When Mg3ZnO4 [Cmmm, No. 65] is calculated with PBE0-1/3, the calculated band gap E_g is 6.88 eV.
When SrAg2Al2 [I4/mmm, No. 139] is calculated with r2SCAN+rVV10, the calculated band gap E_g is 0.00 eV.
When MnS [Cmc2_1, No. 36] (cell parameters taken from MnSe) is calculated with DFT-r2SCAN, the calculated band gap E_g is 2.68 eV.
When Y2LuAuZn2 [P-3m1, No. 164] is calculated with DFT-r2SCAN, the calculated band gap E_g is 0.00 eV.
As measured, KCu3S2 (C2/m) has a band gap of 1.46 eV (powder, UV-vis absorption). When KCu3S2 [P-3m1, No. 164] is calculated with revTPSS, the calculated band gap E_g is 1.27 eV.
When CaRuCoAs2 [I-4m2, No. 119] is calculated with HSE12+SOC (remark: doubtful: it relaxed to a cell whose proportions differ from the given one's by over 8%), the calculated band gap E_g is 0.00 eV.
We ran DFT-HSE06 on TiNbSnC [P6_3mc, No. 186] (cell parameters taken from TiNbGaC) and found that its calculated band gap E_g is 0.00 eV.
When CaNb2O6 [C2/m] is calculated with HSEsol, the calculated band gap E_g is 5.32 eV.
We ran DD-PBE0 on B2Cl3I3 [P-6] (at 0.5 GPa) and found that its calculated band gap E_g is 4.99 eV.
When LaPtTe [P-6m2, No. 187] is calculated with SG4, the calculated band gap E_g is 0.00 eV.
We ran DFT (LDA) on Al2B3N5 [R3m, No. 160] (under biaxial strain of -2.25% in the (0001) plane, other dimensions fixed) and found that its calculated band gap E_g is 2.15 eV.
We ran MS1 on Ga3Al2AsSb4 [R3m, No. 160] and found that its calculated band gap E_g is 0.00 eV.